Computed values

r2SCAN+rVV10 run on Zr₂Ge (P31m), neutral vacant Zr site (Va_{Zr}) (11-fold site), 27-atom simulation cell finished: density of states within about 0.4 eV of the Fermi level = 0.726 states/eV per atom
r2SCAN run on Pd₇SnPb₇ (Pm) finished: mean distance from Pb to its 5 nearest neighbours = 2.869 Å
r2SCAN run on BeZnTeS (Cm) finished: electron effective mass = 0.40 m_e
SevenNet-l3i5+D3(BJ) (machine-learned potential) run on La₄SOSe₄ (Amm2) (remark: doubtful: the cell and its end members may not have kept one structure) finished: energy of mixing from La2SSe2 and La2OSe2 in the Cmcm structure = -19.12 meV/atom
PBEsol run on Y₈Ni (P-62m) finished: density of states within about 0.4 eV of the Fermi level = 1.233 states/eV per atom
PBEsol run on MnIr₃ (Pm-3m) finished: volume = 13 Å³/atom
SevenNet-0 (machine-learned potential) run on Co₇PdNi₂ (P3m1) finished: formation energy = 0.0 eV/atom
AM05 run on hcp Ni (P63/mmc) finished: density of states within about 0.4 eV of the Fermi level = 1.680 states/eV per atom, spin polarisation near the Fermi level = -67.61 %, largest spin moment on one atom = 0.597 μB [experiment: Ni (Fm-3m): ordered moment = 0.6 μB (for Ni, reduced to saturation at 0 K)]
HISS run on Th2NSbO, (100) film, about 10 Å thick, with Hf for the outermost Th finished: work function = 3.7 eV
PBEsol run on AlB₂As₂Sb (P3m1) finished: volume = 18 Å³/atom
r2SCAN run on Cu3Au-type Pt₃Sn, Cd dopant on a Pt site (Cd_{Pt}), 1-in-24 replacement finished: substitution energy = 0.5 eV
r2SCAN run on In₃NPAs (Cm), S dopant on a P site (S_{P}) (site 1 of 2), 1-in-6 replacement finished: substitution energy = -0.4 eV
PBEsol run on (110)-oriented Pd₂B surface (Pnnm), film thickness 6.9 Å finished: work function = 4.5 eV
LDA run on (11-20)-oriented ordered GeS₀.₂Se₀.₆Te₀.₂ surface (R3m), film thickness 4.0 Å finished: calculated smallest direct gap = 0.948 eV
PBEsol run on sodium niobate (R3c), Cd dopant on a Na site (Cd_{Na}), 1-in-8 replacement (remark: doubtful) finished: substitution energy = 2.6 eV
r2SCAN run on Cs₂CuNbS₄ (Fddd) finished: formation energy = -1.3 eV/atom
r2SCAN run on ordered In₀.₅Ga₀.₃₇₅Al₀.₁₂₅Se (P-42m), neutral vacant Ga site (Va_{Ga}) (site 3 of 3), 32-atom simulation cell finished: mean outward shift of the defect site's first shell of neighbours = 0.120 Å, largest shift of a host atom = 0.198 Å
r2SCAN run on ordered Sr₀.₅Ca₁.₅RuGa (Cm) finished: volume = 30 Å³/atom
r2SCANh run on Cs₂SCl₄Br₂ (I4/mmm), Se dopant on a Br site (Se_{Br}), 1-in-8 replacement finished: net spin moment of the cell = 1 μB, largest spin moment on one atom = 0.486 μB
HISS run on (110)-oriented VNi₂Zn surface (P4/mmm), film thickness 9.0 Å finished: calculated band gap = 0.0 eV
rVV10 run on Mg2BrI3 (Pm), neutral I vacancy (site 1 of 3), 24-atom cell finished: net spin moment of the cell = 1 μB, largest spin moment on one atom = 0.069 μB
PBEsol run on BaI2O6 (C2/c), Cl substituting for O (site 3 of 3), 1 in 24 (remark: doubtful) finished: net spin moment of the cell = 0.333 μB, largest spin moment on one atom = 0.048 μB
HSE06 run on Ga₄N₂PSb (Pmm2), neutral Ga-on-Sb antisite defect (Ga_{Sb}), 32-atom simulation cell finished: density of states within about 0.4 eV of the Fermi level = 0.101 states/eV per atom
CAM-B3LYP run on TaV₃O₁₀ (P-4m2), N dopant on an O site (N_{O}) (next to 1 V), with 10% nitrogen finished: calculated gap between filled and empty levels = 4.269 eV, net spin moment of the cell = 1 μB, largest spin moment on one atom = 0.768 μB
PBEsol run on (001)-oriented arsenopyrite-type FeAsTe surface, film thickness 11.2 Å finished: work function = 4.7 eV
PET-OMat-S (machine-learned potential) run on LaMn₂SiN (Cmcm) (remark: not the ground state) finished: shear modulus (Hill average) = 67.82 GPa, Young's modulus (Hill average) = 176.2 GPa, Poisson's ratio (Hill average) = 0.299, longitudinal speed of sound in a polycrystal = 6.007 km/s, transverse speed of sound in a polycrystal = 3.215 km/s, elastic Debye temperature = 436.2 K
PBEsol run on TiBi4 (C2/c), Sc substituting for Ti, 1 in 6 finished: substitution energy = -0.1 eV
PBEsol run on RuRhCo (P3m1), Pd substituting for Rh, 1 in 9 finished: lattice constant a = 2.627 Å, lattice constant c = 6.321 Å, mean distance from the doped site to its 12 nearest neighbours = 2.650 Å, change in volume per atom = 0.290 %
PET-OMat-S (machine-learned potential) run on MgLa₆Sn (P4/mmm) finished: formation energy = -0.2 eV/atom
HSE03 run on (110)-oriented Y₃Ag₂In surface (P4/mmm), film thickness 7.6 Å finished: calculated band gap = 0.0 eV
GLLB-SC run on ordered SrPb₂Te₀.₅Se₂.₅ (C2) finished: hole mass (harmonic mean over directions) = 0.279 m_e
r2SCAN run on (100)-oriented Nb₂MoGa₂ surface (P4/mbm), film thickness 10.1 Å finished: density of states within about 0.2 eV of the Fermi level = 0.666 states/eV per atom